Simulation summary

AgCdN (space group P6_3/mmc) by PBEsol => atomic volume 15.2 Å³/atom
La3MnO6 (space group Cmc2_1) by PBE+U => atomic volume 16.2 Å³/atom
rock-salt ScP (space group Fm-3m) by PBE => atomic volume 18.8 Å³/atom; vs experiment: volume = 18.74 Å³/atom (diffraction)
pyrite-type SnO2 (space group Pa-3), at 8 GPa by optB88-vdW => atomic volume 11.4 Å³/atom; vs experiment: SnO2 (P42/mnm) at ambient pressure: volume = 11.92 Å³/atom (diffraction)
β-Y2Si2O7 (space group C2/m), +1% uniaxial strain along [010] by PBE => atomic volume 13.4 Å³/atom; vs experiment: unstrained Y2Si2O7 (C2/m): volume = 12.91 Å³/atom (100 K, diffraction)
Sn7Si5 (space group Cm) by r²SCAN => atomic volume 28.3 Å³/atom
MnP-type FeAs (space group Pnma) by PBE => atomic volume 13.5 Å³/atom; vs experiment: volume = 13.82 Å³/atom (diffraction)
PdTa2S2Se4 (space group C2/m), +1% biaxial strain in the (010) plane by PBE+D3(BJ) => atomic volume 20.9 Å³/atom